Within r2SCAN+rVV10, C10H8N2S2 (#14) (at 3 GPa) is found to have a volume of 9.1 Å³/atom. Experimentally, C10H8N2S2 (P21/c) at ambient pressure has a volume of 10.94 Å³/atom (153 K, diffraction).

Within HSE06, La3MgN (#47) (-2% biaxial strain in the (010) plane) is found to have a volume of 27.6 Å³/atom.